aluminum thiophosphate [I222] by PET-OMAD-S+D3(BJ) (machine-learned potential) (remark: doubtful: it relaxed to a cell whose proportions differ from the given one's by over 8%) → volume per atom 21.8 Å³ per atom [experiment: AlPS4 (P222): volume = 23.99 Å³/atom (diffraction)]
IrRh7 [Fm-3m] by HISS → mean density of states in a window of roughly ±0.2 eV centred on EF 0.756 states/eV per atom
VFe2ZnN [P4/mmm] by r2SCAN+SOC (remark: not the ground state) → mean density of states in a window of roughly ±0.2 eV centred on EF 0.612 states/eV per atom, maximum spin magnetic moment on a single atom 2.578 Bohr magnetons, maximum magnitude of the site-projected orbital moment 0.048 Bohr magnetons
KRbLaYTe4 [P2/m], -0.8% biaxial strain in the (001) plane by HSE06 hybrid DFT → min. optical phonon freq. at Γ (imag. as negative) 47.04 cm⁻¹
BaZnGa [P63/mmc] by AM05 → calculated energy band gap 0.00 eV
Ti4S5Te3 [P3m1] by r2SCAN+D3(BJ) → mean density of states in a window of roughly ±0.4 eV centred on EF 0.468 states/eV per atom, modulus of rigidity (Hill average) 19.82 GPa, E_Hill 50.29 GPa, elastic stiffness constant C11 110.9 GPa, elastic stiffness constant C12 29.19 GPa, elastic stiffness constant C13 11.73 GPa
Ir2CuZn3 [Cmmm] by HSE06 hybrid DFT (remark: without LO-TO splitting) → highest phonon wavenumber at q = 0 (without LO–TO splitting) 255 cm⁻¹
CdBe3S3Se [Pmm2], +3% uniaxial strain along [100] by DFT-LDA → ΔE vs. the undeformed cell 5.434 meV atom⁻¹, longitudinal stress in uniaxial tension (+) or compression (−) 3.427 GPa
Sc2Al3Ge [R-3m] by DFT (PBEsol) → volume per atom 17.4 Å³ per atom
LiICl2 [P63/mmc] by PBEsol+D3(BJ) → min. optical phonon freq. at Γ (imag. as negative) -37.63 cm⁻¹
TaNi4Cu [F-43m] by MACE-MPA-0 (machine-learned potential) → longitudinal wave velocity of the polycrystalline aggregate 5.770 km/s, polycrystalline shear wave velocity 3.074 km/s, Debye characteristic temperature from elastic data 444.2 K
AcTlSe2 [R-3m] by HSE06 hybrid DFT → calculated direct gap Eg,dir 2.454 eV
V4Fe3W [Im-3m] by PET-OMat-S (machine-learned potential) → B0 204 GPa
ScZrTaO6 [P42nm], +2.4% biaxial strain in the (001) plane, other dimensions held by HSE06 hybrid DFT (remark: doubtful: two programs disagree under PBEsol) → ΔE vs. the undeformed cell 18.60 meV atom⁻¹
WMo2Se2Te4 [P-6m2] by PBEsol+DMFT → maximum PM-phase persistent d-shell moment 0.000 Bohr magnetons, maximum instantaneous local moment of a d shell 1.772 Bohr magnetons
Ti2MoPt [P4/mmm] by HISS → mean density of states in a window of roughly ±0.4 eV centred on EF 0.455 states/eV per atom, maximum zone-centre vibrational frequency of the computational cell 328.4 cm⁻¹